Simulation summary

crystal & space group & system & method & remark & result & measured \\
\hline
ordered Cd$_{0.75}$Zn$_{0.25}$S$_{0.5}$Te$_{0.5}$ & P3m1 & under 1.5 GPa pressure & GGA-PBEsol & without LO-TO splitting & highest-frequency Γ mode without LO–TO splitting 313 cm-1 & - \\
Sr2MgS3 & P-3m1 & - & GGA-PBEsol & - & lowest zone-center optical phonon frequency (negative if imaginary) 91.04 cm-1; one-third of the trace of the high-frequency dielectric tensor 5.232; zero-frequency electronic refractive index (directional average) 2.287; n$_{e}$ − n$_{o}$ 0.009 & - \\
TlCl$_{2}$Br & Cm & under 1.5 GPa pressure & r2SCAN+D3(BJ) & - & lowest zone-center optical phonon frequency (negative if imaginary) 35.63 cm-1 & - \\
ScSbNi$_{2}$O$_{6}$ & R3 & (11$\bar{2}$0) biaxial strain, ε$_{∥}$ = -1.5%, ε$_{⊥}$ = 0 & EV93 & not the ground state & maximum local spin moment 1.602 μ_B & unstrained ScSbNi2O6 (R3): ordered moment = 1.72 μB (for Ni, 4 K, neutron powder diffraction) \\
ZrSiO4 & P4/nbm & - & r2SCAN meta-GGA & - & V/N 9.8 Å³/atom & ZrSiO4 (I41/amd): volume = 10.94 Å³/atom (diffraction) \\
lutetium & P6$_{3}$/mmc & +3% equibiaxial strain in (11$\bar{2}$0) & BLYP & - & V/N 31.2 Å³/atom & unstrained Lu (P63/mmc): volume = 29.69 Å³/atom (diffraction) \\
AgCd$_{2}$AlTe$_{4}$ & I$\bar{4}$2m & - & r2SCAN+D3(BJ)-ATM & - & computed smallest direct gap 1.441 eV & - \\
Ti$_{2}$AlAg & P4/mmm & - & GGA-PBEsol & - & C$_{13}$ 110.4 GPa; C$_{33}$ 180.4 GPa; C$_{44}$ 89.48 GPa; Poisson's ratio (Hill) 0.384; isotropic aggregate V$_{P}$ 5.281 km s⁻¹; polycrystalline transverse sound velocity 2.293 km s⁻¹ & - \\